MACE-MPA-0 (machine-learned potential) gives a neutral Ge-site vacancy (V_Ge) in GeSnO4 [P21/c] (36-atom cell, chemical potentials of the pure elements) a formation energy of 10.79 eV.
DFT-HSE06 gives a (10-10)-oriented w-BN surface (4.4 Å thick layer) a calculated band gap of 5.53 eV. Experimentally, bulk BN (hexagonal, P63/mmc) has a band gap of 5.9 eV.
PET-OMAD-S (machine-learned potential) gives a (110)-oriented CdTe surface (9.4 Å thick layer) a surface energy of 0.25 J/m2.
DFT-PBEsol gives substitutional Mo on the Hf site (Mo_Hf) in Hf2Zr2C3N [R-3m] (1/8 substitution) a density of states within about 0.4 eV of the Fermi level of 0.245 states/eV per atom.
HSE06@PBE gives Zn substituting for Hg (site 2 of 2) in a sheet of Hg6Si2O7 (16.7% Zn) an electron affinity of 3.23 eV.
rVV10 gives substitutional Bi on the Sn site (Bi_Sn) in ZrSnTe4 [P-3m1] (1/4 substitution) a density of states within about 0.4 eV of the Fermi level of 0.522 states/eV per atom.
DFT-PBEsol gives SiC [Imm2] a volume of 10.9 Å³/atom. Experimentally, SiC (R3m) has a volume of 10.33 Å³/atom (diffraction).
DFT-PBE predicts that a neutral As-on-Ga antisite (site 1 of 5) in Ga5AlP4As2 [P3m1] (36-atom cell, from the pure elements) has a formation energy of 1.74 eV.